DFT results

## RbNa2BaH5 in P4/mmm
the learned potential PET-MAD, at its own relaxed structure and not DFT's results
volume after relaxation with a machine learning potential: 17.54 A^3/atom
MLFF-predicted E_form after MLFF relaxation: -0.358 eV per atom
energy relative to competing phases from a machine-learning potential at its own optimized geometries: 45 meV/atom

## YCu5Sb in P4/nmm
the learned potential PET-MAD, at its own relaxed structure and not DFT's results
volume after relaxation with a machine learning potential: 15.86 A^3/atom
MLFF-predicted E_form after MLFF relaxation: -0.281 eV per atom
energy relative to competing phases from a machine-learning potential at its own optimized geometries: 120 meV/atom

## triclinic Sr6Sb2O11 in P1
the learned potential PET-MAD, at its own relaxed structure and not DFT's results
volume after relaxation with a machine learning potential: 16.11 A^3/atom
MLFF-predicted E_form after MLFF relaxation: -2.621 eV per atom
energy relative to competing phases from a machine-learning potential at its own optimized geometries: 41 meV/atom

## trigonal Ba5Nb2Sb2O15 in P-3m1
the learned potential PET-MAD, at its own relaxed structure and not DFT's results
volume after relaxation with a machine learning potential: 14.40 A^3/atom
MLFF-predicted E_form after MLFF relaxation: -2.736 eV per atom
energy relative to competing phases from a machine-learning potential at its own optimized geometries: 40 meV/atom

## Li2TeO4 in C2/c
the learned potential PET-MAD, at its own relaxed structure and not DFT's results
volume after relaxation with a machine learning potential: 10.77 A^3/atom
MLFF-predicted E_form after MLFF relaxation: -1.657 eV per atom
energy relative to competing phases from a machine-learning potential at its own optimized geometries: -57 meV/atom
experiment: Li2TeO4 (P4122): volume 10.82 Å³/atom (diffraction)

## rhombohedral CsLiTl2O4 in R-3m
the learned potential PET-MAD, at its own relaxed structure and not DFT's results
volume after relaxation with a machine learning potential: 14.96 A^3/atom
MLFF-predicted E_form after MLFF relaxation: -1.133 eV per atom
energy relative to competing phases from a machine-learning potential at its own optimized geometries: 61 meV/atom

## hexagonal Pb2Hf4N3 in P63mc
the learned potential PET-MAD, at its own relaxed structure and not DFT's results
volume after relaxation with a machine learning potential: 17.41 A^3/atom
MLFF-predicted E_form after MLFF relaxation: -1.246 eV per atom
energy relative to competing phases from a machine-learning potential at its own optimized geometries: 52 meV/atom

## LaNi4Hg in F-43m
the learned potential PET-OMATPES, at its own relaxed structure and not DFT's results
volume after relaxation with a machine learning potential: 15.16 A^3/atom
MLFF-predicted E_form after MLFF relaxation: -0.189 eV per atom
energy relative to competing phases from a machine-learning potential at its own optimized geometries: 84 meV/atom

## cubic Ba2BiNiO6 in Fm-3m
the learned potential PET-OMATPES, at its own relaxed structure and not DFT's results
volume after relaxation with a machine learning potential: 13.69 A^3/atom
MLFF-predicted E_form after MLFF relaxation: -1.918 eV per atom
energy relative to competing phases from a machine-learning potential at its own optimized geometries: 72 meV/atom

## trigonal CoRhGa2Ge in P3m1
the learned potential PET-OMATPES, at its own relaxed structure and not DFT's results
volume after relaxation with a machine learning potential: 14.47 A^3/atom
MLFF-predicted E_form after MLFF relaxation: -0.316 eV per atom
energy relative to competing phases from a machine-learning potential at its own optimized geometries: 78 meV/atom

## cubic Na2ZnF4 in Fd-3m
the learned potential PET-MAD, at its own relaxed structure and not DFT's results
volume after relaxation with a machine learning potential: 12.93 A^3/atom
MLFF-predicted E_form after MLFF relaxation: -2.805 eV per atom
energy relative to competing phases from a machine-learning potential at its own optimized geometries: 38 meV/atom

## BaLa2C6 in Fmmm
the learned potential PET-MAD, at its own relaxed structure and not DFT's results
volume after relaxation with a machine learning potential: 18.66 A^3/atom
MLFF-predicted E_form after MLFF relaxation: -0.195 eV per atom
energy relative to competing phases from a machine-learning potential at its own optimized geometries: 64 meV/atom

## tetragonal ZrCu5Sb in P4/nmm
the learned potential PET-MAD, at its own relaxed structure and not DFT's results
volume after relaxation with a machine learning potential: 14.71 A^3/atom
MLFF-predicted E_form after MLFF relaxation: -0.176 eV per atom
energy relative to competing phases from a machine-learning potential at its own optimized geometries: 58 meV/atom

## tetragonal AcMg2Pd2 in I4/mmm
the learned potential PET-MAD, at its own relaxed structure and not DFT's results
volume after relaxation with a machine learning potential: 22.58 A^3/atom
MLFF-predicted E_form after MLFF relaxation: -0.661 eV per atom
energy relative to competing phases from a machine-learning potential at its own optimized geometries: 18 meV/atom

## rhombohedral Ca2Th3C4 in R-3m
the learned potential PET-MAD, at its own relaxed structure and not DFT's results
volume after relaxation with a machine learning potential: 20.99 A^3/atom
MLFF-predicted E_form after MLFF relaxation: -0.272 eV per atom
energy relative to competing phases from a machine-learning potential at its own optimized geometries: 102 meV/atom

## orthorhombic AgPaTe3 in Cmcm
the learned potential PET-MAD, at its own relaxed structure and not DFT's results
volume after relaxation with a machine learning potential: 29.42 A^3/atom
MLFF-predicted E_form after MLFF relaxation: -0.809 eV per atom
energy relative to competing phases from a machine-learning potential at its own optimized geometries: 6 meV/atom

## hexagonal RbHf2Se3 in P63/mmc
the learned potential PET-MAD, at its own relaxed structure and not DFT's results
volume after relaxation with a machine learning potential: 24.08 A^3/atom
MLFF-predicted E_form after MLFF relaxation: -1.322 eV per atom
energy relative to competing phases from a machine-learning potential at its own optimized geometries: 117 meV/atom

## orthorhombic LuW2BC in Cmcm
the learned potential PET-MAD, at its own relaxed structure and not DFT's results
volume after relaxation with a machine learning potential: 13.78 A^3/atom
MLFF-predicted E_form after MLFF relaxation: -0.431 eV per atom
energy relative to competing phases from a machine-learning potential at its own optimized geometries: 23 meV/atom

## Li2SrCu3 in P6/mmm
the learned potential PET-MAD, at its own relaxed structure and not DFT's results
volume after relaxation with a machine learning potential: 16.73 A^3/atom
MLFF-predicted E_form after MLFF relaxation: 0.013 eV per atom
energy relative to competing phases from a machine-learning potential at its own optimized geometries: 68 meV/atom

## tetragonal TiCu6Sb in P4/mmm
the learned potential PET-MAD, at its own relaxed structure and not DFT's results
volume after relaxation with a machine learning potential: 13.42 A^3/atom
MLFF-predicted E_form after MLFF relaxation: -0.021 eV per atom
energy relative to competing phases from a machine-learning potential at its own optimized geometries: 121 meV/atom

## Ag3PaTe4 in P-43m
the learned potential PET-MAD, at its own relaxed structure and not DFT's results
volume after relaxation with a machine learning potential: 34.84 A^3/atom
MLFF-predicted E_form after MLFF relaxation: -0.357 eV per atom
energy relative to competing phases from a machine-learning potential at its own optimized geometries: 189 meV/atom

## tetragonal Pa2NiIn4Te2 in I4/mmm
the learned potential PET-OMATPES, at its own relaxed structure and not DFT's results
volume after relaxation with a machine learning potential: 25.02 A^3/atom
MLFF-predicted E_form after MLFF relaxation: -0.510 eV per atom
energy relative to competing phases from a machine-learning potential at its own optimized geometries: 22 meV/atom

## Ba3La2Gd2O9 in R3
the learned potential PET-OMATPES, at its own relaxed structure and not DFT's results
volume after relaxation with a machine learning potential: 18.65 A^3/atom
MLFF-predicted E_form after MLFF relaxation: -3.374 eV per atom
energy relative to competing phases from a machine-learning potential at its own optimized geometries: 33 meV/atom

## LiTh2CCl2 in P-3m1
the learned potential PET-MAD, at its own relaxed structure and not DFT's results
volume after relaxation with a machine learning potential: 19.98 A^3/atom
MLFF-predicted E_form after MLFF relaxation: -1.450 eV per atom
energy relative to competing phases from a machine-learning potential at its own optimized geometries: 27 meV/atom